MnCu2Al Heusler alloy; r2SCAN; volume 13 Å^3/atom [observed: volume 13.17 Å³/atom (diffraction)]
monoclinic Lu2 O7 Zr2 in C2/m; SevenNet-0 (machine-learned potential); volume 16 Å^3/atom